Simulation summary

Ca2Ni3F12 (P1) by r2SCAN+U => volume 12 Å³ per atom
Ca3CdSn2 (P-3m1) by DFT (r2SCAN) => volume 28 Å³ per atom
Ga2S3 (Cmc21) by DFT (r2SCAN) => volume 21 Å³ per atom [expt.: Ga2S3 (Cc): volume 21.34 Å³/atom (294 K, diffraction)]
CsScMo2O8 (P-3m1) by hybrid DFT (HSE06) => volume 20 Å³ per atom
Pb2HfGeO6 (Fm-3m) by DFT (r2SCAN) => volume 13 Å³ per atom
Ta2Si (P6222), spin-unpolarized by DFT-PBE => volume 16 Å³ per atom
Li4MgF6 (C2) by DFT (r2SCAN) => volume 9 Å³ per atom
SnTe2S6 (Pa-3) by r2SCAN+rVV10 => volume 28 Å³ per atom
NaZnN (P213) by DFT (r2SCAN) => volume 13 Å³ per atom
TbCrO4 (I41/a) by r2SCAN+U => volume 12 Å³ per atom [expt.: TbCrO4 (I41/amd): volume 13.48 Å³/atom (diffraction)]
pre-perovskite PbTiO3 by r2SCAN+rVV10 => volume 14 Å³ per atom [expt.: volume 14.65 Å³/atom (293 K, diffraction)]
RbCrCl3 (C2/c) by DFT-PBE => volume 28 Å³ per atom
Tl2CdSnTe4 (I-42m) by HSEsol => volume 32 Å³ per atom [expt.: volume 32.02 Å³/atom (175 K, diffraction)]
LuYF6 (P-6) by DFT (r2SCAN) => volume 13 Å³ per atom
layered LiCrO2 (R-3m) by DFT (r2SCAN) => volume 9 Å³ per atom [expt.: volume 8.76 Å³/atom (diffraction)]
Rb2PdAu2(CN)4 (P-1) by hybrid DFT (HSE06) => volume 26 Å³ per atom
SrPdSi3 (I4mm) by DFT (r2SCAN) => volume 19 Å³ per atom
MoCl5 (P-1) by r2SCAN+U+rVV10 => volume 25 Å³ per atom [expt.: MoCl5 (C2/m): volume 25.90 Å³/atom (diffraction)]
Cs2Pd2TeSe4 (Fmmm) by DFT (r2SCAN) => volume 32 Å³ per atom
CeUNi2Al (Cmmm), no spin by DFT (r2SCAN) => volume 18 Å³ per atom
K2AgCoBr6 (P21/c) by r2SCAN+rVV10 => volume 28 Å³ per atom
MoSCl (F-43m) by DFT (r2SCAN) => volume 19 Å³ per atom
Ba2GeSe4 (P21/m) by DFT-PBE => volume 32 Å³ per atom [expt.: volume 30.72 Å³/atom (diffraction)]
Al2Se3 (Cmc21) by HSEsol => volume 23 Å³ per atom [expt.: Al2Se3 (Cc): volume 24.63 Å³/atom (diffraction)]
RbMn2F6 (Imma) by r2SCAN+U => volume 16 Å³ per atom
Li3RhO3 (Cm) by DFT (r2SCAN) => volume 9 Å³ per atom
BiHgO3 (R3) by r2SCAN+D4 => volume 15 Å³ per atom
Sr2FeMoO6 (C2/m) by r2SCAN+U => volume 13 Å³ per atom [expt.: Sr2FeMoO6 (I4/mmm): volume 12.28 Å³/atom (diffraction)]
Li2NiAlO4 (P2/m) by r2SCAN+U => volume 8 Å³ per atom
BeClF (Pna21) by r2SCANh => volume 18 Å³ per atom
Rb2KCrO4 (P21) by r2SCAN+U => volume 19 Å³ per atom
Ca3Cu4 (R-3m) by DFT (r2SCAN) => volume 23 Å³ per atom